| Crystal | Space group | Functional | Volume per atom [A^3/atom] | measured |
|---|---|---|---|---|
| MgSiO3 post-perovskite | Cmcm | r²SCAN+rVV10 | 8 | MgSiO3 (Pbca): volume 10.40 Å³/atom (diffraction) |
| orthorhombic La₃Co₂TlSn₆ | Cmmm | r²SCAN+rVV10 | 25 | - |
| HfZr2N | Cmc21 | DFT (r2SCAN) | 18 | - |
| triclinic Cu₂C₃Se₃ | P-1 | DFT (r2SCAN) | 17 | - |